Crystal  Symmetry  Case  Theory  Remark  Result  measured
tetragonal ordered HgTe0.5Se0.5  #115  -  HSE06 hybrid DFT  -  alloy formation enthalpy from the F-43m parent compounds HgTe and HgSe 12.13 meV atom⁻¹  -
tetragonal NbPtSi  #129  -  rMS-RPBEl  -  atomic volume 15 A^3/atom  NbPtSi (Pnma): volume 15.00 Å³/atom (diffraction)
MgTa2O6  Imm2  -  MACE-MPA-0 (machine-learned potential)  -  lowest zone-center optical phonon frequency (negative if imaginary) 68.62 cm^-1  -
tetragonal TaRh2Ni  #123  -  r2SCAN meta-GGA  -  atomic volume 14 A^3/atom  -
tetragonal LaTi2Ge4  #139  -  HISS  -  DOS near E_F (about ±0.2 eV) 0.288 states/eV per atom  -
cubic ordered RbMg0.5Cd0.5F3  #225  -  DSH  -  computed lowest direct band-gap energy E_dir 10.83 eV  -
cubic BAs  -  [110] axis strained by +1.6%, remaining dimensions unchanged  DD-RSH-CAM  -  computed lowest direct band-gap energy E_dir 3.934 eV  unstrained BAs (zinc blende, F-43m): smallest direct gap 4.12 eV (300 K, spectroscopic ellipsometry)
hexagonal BeCd2STe2  #186  -  r2SCAN meta-GGA  -  lowest zone-center optical phonon frequency (negative if imaginary) 18.10 cm^-1; directionally averaged lattice thermal conductivity κ_L at 300 K 3.613 W/m-K; in-plane (⊥ c) lattice thermal conductivity at 300 K 4.239 W/m-K; isotropic average of the lattice thermal conductivity tensor at 300 K in the absence of isotopic disorder 3.692 W/m-K  -
Ba2SrZr3O9  P3m1  -  rigid-ion Morse (force field)  doubtful; without LO-TO splitting  highest phonon wavenumber at q = 0 (without LO–TO splitting) 929 cm^-1  -
tetragonal Ca3Ag2Ga  #123  -  AM05  -  computed band gap 0.0 eV  -
antifluorite Mg2C  -  -  r2SCAN meta-GGA  -  formation energy per atom 0.1 eV/atom  -
rhombohedral ordered Ga0.2Al0.8P0.2Sb0.8  #160  biaxially strained by +2% in the (0001) plane  MACE-MPA-0 (machine-learned potential)  -  lowest zone-center optical phonon frequency (negative if imaginary) 36.92 cm^-1  -
rhombohedral ordered Cd0.2Zn0.8S0.8Se0.2  #160  -  HISS  -  computed band gap 2.2 eV  -
TaPtGa  F-43m  -  r2SCAN meta-GGA  without LO-TO splitting  highest phonon wavenumber at q = 0 (without LO–TO splitting) 200 cm^-1  -
TlLaHgBr6  P312  at 1 GPa  HSE06 hybrid DFT  -  computed lowest direct band-gap energy E_dir 2.913 eV  -
BaAuCdGe2  I-4m2  -  PET-OMat-S (machine-learned potential)  without LO-TO splitting  highest phonon wavenumber at q = 0 (without LO–TO splitting) 193 cm^-1  -
monoclinic CdSbO2F  #11  biaxially strained by +0.5% in the (100) plane  rVV10  -  total energy per atom referenced to zero strain 0.308 meV atom⁻¹; average in-plane stress (tensile positive) 0.616 GPa  -
CaCdAsH  P63mc  +0.5% uniaxial strain along [11-20]  r2SCAN meta-GGA  -  a-axis length 4.351 Å; lattice constant c 9.865 Å; calculated density 4.677 g/cm3; average nearest-neighbor distance 2.228 Å; shortest bond length from H to its first coordination sphere 1.848 Å; d_max from H to its first coordination shell 1.848 Å  -
1T-HfSe2  P-3m1  +1.5% shear strain between [1-100] and [0001]  r²SCAN+D3(BJ)  -  total energy per atom referenced to zero strain 0.183 meV atom⁻¹; τ 0.148 GPa  -
monoclinic In3Cr2NiO6  #12  -  vdW-DF-cx  not the ground state; doubtful: it includes the strain energy of another functional's geometry  alloy formation enthalpy from the R-3m parent compounds InCrO2 and InNiO2 -5.167 meV atom⁻¹  -
tetragonal ordered Mg0.5Cd0.25Hg0.25Se  #82  -  rev-vdW-DF2  -  alloy formation enthalpy from the I-42d parent compounds MgHgSe2 and MgCdSe2 0.317 meV atom⁻¹  -
trigonal ordered In0.5Al0.5P  #156  biaxially strained by +3% in the (0001) plane  N12  -  atomic volume 23 A^3/atom  -
InS  R-3m  -  HSE06+D3  -  computed band gap 1.8 eV  InS (Pnnm): band gap 1.9 eV (single crystal, 300 K, optical measurements)
rhombohedral NaVCl6  #148  -  r2SCAN meta-GGA  -  calculated density 2.223 g/cm3; average nearest-neighbor distance 2.339 Å; lattice constant c 6.929 Å; Na-site bond length averaged over the 12 nearest neighbours 3.452 Å  -
monoclinic GaBiS2  #13  -  HSE06 hybrid DFT  -  computed band gap 0.0 eV  -
cubic Li3Ga  #225  -  DFT (PBEsol)  without LO-TO splitting  highest phonon wavenumber at q = 0 (without LO–TO splitting) 388 cm^-1  -
cubic MgHfRuPt  #216  -  r2SCAN meta-GGA  -  calculated density 12.81 g/cm3; average nearest-neighbor distance 2.759 Å; a-axis length 6.372 Å; Pt-site bond length averaged over the 8 nearest neighbours 2.759 Å  -
ScZrCdZn  P4mm  -  DFT (PBEsol)  without LO-TO splitting  highest phonon wavenumber at q = 0 (without LO–TO splitting) 203 cm^-1  -
orthorhombic RhAsS  #29  -  DFT (PBEsol)  -  computed lowest direct band-gap energy E_dir 1.588 eV  -
tetragonal Na2HgSiS4  #121  [110] axis strained by -4.5%, remaining dimensions unchanged  r2SCAN meta-GGA  -  lowest zone-center optical phonon frequency (negative if imaginary) 32.94 cm^-1  -
rhombohedral Ge3Si11  #160  uniaxial [1-100] strain of +2.4%  Tersoff (force field)  -  atomic volume 21 A^3/atom  -
rhombohedral SrZrO3  #161  -  DFT-LDA  -  computed band gap 3.6 eV  -